formula & space group & case & functional & remark & V/N [Å³ per atom] & experimental value \\
\hline
ZnP$_2$Te & No. 160 & - & vdW-DF2 & doubtful: it relaxed to a cell whose proportions differ from the given one's by over 8% & 26 & - \\
CaSbN & No. 11 & - & r²SCAN & - & 21 & - \\
cubic ZrC & - & - & GGA-PBEsol & - & 13 & volume = 12.98 Å³/atom (298 K, diffraction) \\
TaLiNa$_2$S$_4$ & No. 111 & -2% axial strain in the [100] direction & GGA-PBEsol & - & 35 & - \\